DFT results

When CuAcOS [P4/nmm] is calculated with DFT-PBEsol, the atomic volume is 17 A^3/atom.
We ran DFT-PBEsol on Ba3LaSr4Zn2 [Amm2] and found that its atomic volume is 43 A^3/atom.
When Zn$_{5}$ScMg$_{4}$ [P4/mmm] is calculated with DFT (r2SCAN), the atomic volume is 18 A^3/atom.
When ordered SrPb$_{2}$Te$_{0.5}$Se$_{2.5}$ [C2] is calculated with hybrid DFT (HSE06), the atomic volume is 31 A^3/atom.
We ran DFT-PBEsol on Y3Pt2Si3 [Cmcm] and found that its atomic volume is 19 A^3/atom.
We ran DFT-PBEsol on Ta$_{4}$SrBa$_{4}$O$_{15}$ [P-3m1] and found that its atomic volume is 14 A^3/atom.
We ran DFT-PBEsol on Pt$_{3}$Pd$_{2}$Co$_{4}$Fe [Pmm2] and found that its atomic volume is 13 A^3/atom.
When ordered ZrRhSb$_{0.25}$As$_{0.75}$ [P-43m] is calculated with DFT-PBEsol, the atomic volume is 19 A^3/atom.
When Ga$_{3}$Ir$_{3}$Ti$_{2}$HfCa$_{3}$ [Imm2] is calculated with r2SCAN+SOC, the atomic volume is 17 A^3/atom.
When Zr5NbFe3Zn3 [Cmm2] is calculated with DFT (r2SCAN), the atomic volume is 17 A^3/atom.
We ran DFT (r2SCAN) on MnPbLi$_{2}$Cl$_{6}$ [R-3] and found that its atomic volume is 24 A^3/atom.
When ErMg$_{2}$ Laves phase is calculated with PET-OMat-S (machine-learned potential), the atomic volume is 25 A^3/atom. When it is measured, the volume is 25.20 Å³/atom (diffraction).
When Cu$_{2}$Hf [I4/mmm] is calculated with DFT (r2SCAN), the atomic volume is 15 A^3/atom.
We ran DFT-PBEsol on Sn$_{2}$GeTe$_{3}$Se [Cm] and found that its atomic volume is 29 A^3/atom.
When CuYSrSTe$_{2}$ [Cmcm] is calculated with DFT (r2SCAN), the atomic volume is 27 A^3/atom.
When GaFeMn$_{2}$ [F-43m] is calculated with MACE-MPA-0 (machine-learned potential), the atomic volume is 12 A^3/atom.
When CuPdCo8Ni [Cm] is calculated with DFT (r2SCAN), the atomic volume is 11 A^3/atom.
We ran MACE-MPA-0 (machine-learned potential) on ordered RbAl$_{0.25}$In$_{0.75}$BiH [P3m1] and found that its atomic volume is 31 A^3/atom.
We ran DFT (r2SCAN) on Sn$_{2}$Ag$_{8}$Mg [C2/m] and found that its atomic volume is 19 A^3/atom.
When Y2ScAg [P4/mmm] is calculated with SevenNet-0 (machine-learned potential), the atomic volume is 27 A^3/atom.
When PtTi$_{2}$ScN [I4/mcm] is calculated with DFT (r2SCAN), the atomic volume is 14 A^3/atom.
When ordered CuTe$_{0.125}$Se$_{0.375}$S$_{0.5}$ [P1] is calculated with DFT-PBEsol, the atomic volume is 18 A^3/atom.
When BaPdSbO6 [P312] is calculated with DFT (r2SCAN), the atomic volume is 16 A^3/atom.
We ran DFT-PBEsol on ordered CdSe$_{0.75}$S$_{0.25}$ [Amm2] and found that its atomic volume is 29 A^3/atom.
When YScZnIn [P42/mmc] is calculated with DFT-PBEsol, the atomic volume is 22 A^3/atom.
When AlCo$_{2}$Fe$_{2}$ [R-3m] is calculated with MACE-MPA-0 (machine-learned potential), the atomic volume is 12 A^3/atom.
We ran DFT (r2SCAN) on Cu3AgGe2S6 [P1] and found that its atomic volume is 19 A^3/atom.
We ran PET-OMAD-S (machine-learned potential) on Cd2Hg2STe3 [Cm] and found that its atomic volume is 32 A^3/atom.
When AgAu$_{3}$Pt$_{5}$Pd$_{2}$ [Cm] is calculated with DFT-PBEsol, the atomic volume is 16 A^3/atom.
We ran HSE06+D3(BJ) on PdNb$_{2}$S$_{6}$ [C2/m] and found that its atomic volume is 18 A^3/atom.
We ran DFT-PBEsol on In$_{6}$Ti$_{5}$Hf [Immm] and found that its atomic volume is 19 A^3/atom.
When TlRbI$_{2}$ [R-3m] is calculated with DFT (r2SCAN), the atomic volume is 47 A^3/atom.